{"formula": "In3GaP4", "sg": "Cm", "case": "on the lattice of In3GaAs4", "xc": "PBEsol", "remark": "without LO-TO splitting", "highest phonon wavenumber at q = 0 (without LO–TO splitting) [1/cm]": 301}
{"formula": "hexagonal WSiC2", "sg": "P63mc", "case": "+3% (0001) biaxial strain", "xc": "PBE", "atomic volume [A^3/atom]": 12.3}
{"formula": "B3SbN2As2", "sg": "P3m1", "case": "on the lattice of B3AlN2As2", "xc": "r²SCAN", "density of states within about 0.2 eV of the Fermi energy [states/eV per atom]": 0.147}
{"formula": "rhombohedral Mn2Ir4HgGe", "sg": "R-3m", "case": "+3% (0001) biaxial strain", "xc": "r²SCAN", "magnetic moment per atom [μB/atom]": 1.06}
{"formula": "monoclinic HfSnS2Se2", "sg": "Pm", "case": "ε_biax = +2.4% in the (100) plane, all other strains zero", "xc": "vdW-DF", "energy relative to the unstrained structure [meV atom⁻¹]": 7.274, "half-trace of the in-plane stress tensor (compression negative) [GPa]": 1.618}
{"formula": "trigonal Ga2InB3As6", "sg": "P3m1", "xc": "rev-vdW-DF2", "atomic volume [A^3/atom]": 17.4}
{"formula": "NaCdP", "sg": "P63mc", "xc": "PBEsol", "calculated E_g^dir [eV]": 0.239}
{"formula": "CoO2", "case": "sheet, +0.8% uniaxial strain in its plane, at right angles to a shortest lattice vector", "xc": "PBEsol", "workfunction [eV]": 7.60}
{"formula": "rhombohedral Sb2S3", "sg": "R-3m", "case": "ε_biax = -1.5% in the (0001) plane, all other strains zero", "xc": "PBE+D3(BJ)", "mean nearest-neighbor separation [Å]": 2.690, "minimum first-shell distance around S [Å]": 2.650, "longest S–neighbour distance in the first coordination sphere [Å]": 2.854}
{"formula": "orthorhombic tridymite (SiO2)", "sg": "C2221", "experiment": "volume 15.08 Å³/atom (diffraction)", "xc": "rigid-ion Morse (force field)", "atomic volume [A^3/atom]": 15.2}
{"formula": "cubic K2TaSbO6", "sg": "Fm-3m", "xc": "MACE-MPA-0 (machine-learned potential)", "aggregate compressional wave velocity V_P [km/s]": 7.019, "shear sound speed (polycrystalline) [km/s]": 4.274, "Debye temperature Θ_D from the average sound velocity [K]": 597.2}
{"formula": "marcasite-type OsSb2", "case": "ε_[100] = -2%, uniaxial", "xc": "PET-OMat-S (machine-learned potential)", "lowest zone-center optical phonon frequency (negative if imaginary) [1/cm]": 88.52}
{"formula": "orthorhombic HfNbTi2O8", "sg": "Cmm2", "case": "+2% axial strain along [100] at fixed cross-section", "xc": "PBEsol", "density of states within about 0.4 eV of the Fermi energy [states/eV per atom]": 0.347, "spin polarization near E_F [%]": 40.12, "largest local magnetic moment (spin contribution) [μB]": 0.306, "energy relative to the unstrained structure [meV atom⁻¹]": 5.847, "uniaxial normal stress (compression negative) [GPa]": 8.636}
{"formula": "tetragonal HfTiO4", "sg": "P-4m2", "experiment": "HfTiO4 (orthorhombic alpha-PbO2 type, disordered, Pbcn): formation enthalpy -2034 kJ/mol (powder, 298 K, oxide-melt solution calorimetry with tabulated oxide enthalpies)", "xc": "PBE", "remark": "doubtful: it includes the strain energy of another functional's geometry", "formation energy [eV per atom]": -3.08}
{"formula": "orthorhombic FeGeSSe", "sg": "Pmc21", "xc": "MACE-MPA-0 (machine-learned potential)", "remark": "not the ground state", "formation energy [eV per atom]": -0.04}
{"formula": "ScInN2", "sg": "Cm", "xc": "PBE", "atomic volume [A^3/atom]": 15.3}
{"formula": "hexagonal Cs2YAsSe", "sg": "P-6m2", "case": "+1% (0001) biaxial strain", "xc": "LDA", "strain component in the direction normal to (0001) [%]": -0.641}
{"formula": "rhombohedral Bi2FeAlO6", "sg": "R3", "case": "ε_[0001] = -0.5%, uniaxial", "xc": "PBE", "remark": "not the ground state", "magnetic moment per atom [μB/atom]": 0.50}
{"formula": "orthorhombic PtNiSi2", "sg": "Pmn21", "case": "ε_[010] = +0.75%, uniaxial", "xc": "PBEsol", "longest Ni–neighbour distance in the first coordination sphere [Å]": 2.806, "mean transverse strain ε_trans [%]": -0.251}
{"formula": "wurtzite AlN", "experiment": "volume 10.43 Å³/atom (diffraction)", "xc": "RPBE", "atomic volume [A^3/atom]": 10.7}
{"formula": "beta-Si3N4", "case": "starting from the P63 structure", "experiment": "formation enthalpy -828 kJ/mol (powder, 298.15 K, fluorine combustion calorimetry)", "xc": "SCAN", "remark": "doubtful: it includes the strain energy of another functional's geometry", "formation energy [eV per atom]": -1.24}
{"formula": "AgCuSnSe3", "sg": "Cm", "case": "+1.5% uniaxial strain along [100]", "xc": "r²SCAN", "calculated band gap [eV]": 0.00}
{"formula": "trigonal GaB2N2As", "sg": "P3m1", "case": "P = 10 GPa", "xc": "PBE", "density of states within about 0.2 eV of the Fermi energy [states/eV per atom]": 0.048}
{"formula": "orthorhombic Cd2MgZnSe4", "sg": "P2221", "xc": "PBE+D3", "effective mass of electrons [m_e]": 0.11}
{"formula": "trigonal Hf3Zr2S3Se7", "sg": "P3m1", "xc": "optB88-vdW", "calculated band gap [eV]": 0.26}
{"formula": "MoSSe", "sg": "P-6m2", "case": "+3.6% shear strain between [1-100] and [11-20]", "experiment": "MoSSe (P3m1): optical gap 1.68 eV (film, 1 layer, photoluminescence)", "xc": "PW91", "calculated band gap [eV]": 0.65}
{"formula": "WZ InP", "xc": "MACE-MPA-0 (machine-learned potential)", "lowest zone-center optical phonon frequency (negative if imaginary) [1/cm]": 59.35}
{"formula": "zircon (ZrSiO4)", "xc": "PBEsol", "calculated E_g^dir [eV]": 4.766}
{"formula": "Nb3AsP2", "sg": "Cm", "case": "+1.5% biaxial strain in the (001) plane", "xc": "PET-OMAD-S (machine-learned potential)", "energy relative to the unstrained structure [meV atom⁻¹]": 5.659, "half-trace of the in-plane stress tensor (compression negative) [GPa]": 3.760}
{"formula": "body-centered cubic Nb", "experiment": "volume 18.07 Å³/atom (diffraction)", "xc": "LDA", "atomic volume [A^3/atom]": 17.0}
{"formula": "cubic TiO2", "sg": "Fd-3m", "case": "ε_biax = -2.25% in the (110) plane, all other strains zero", "xc": "PET-OMAD-S (machine-learned potential)", "energy relative to the unstrained structure [meV atom⁻¹]": 15.68, "half-trace of the in-plane stress tensor (compression negative) [GPa]": -4.824}
{"formula": "monoclinic W4Se7S", "sg": "Cm", "case": "-1% (001) biaxial strain", "xc": "PBE", "harmonic average of the effective mass of holes over crystal directions [m_e]": 0.756}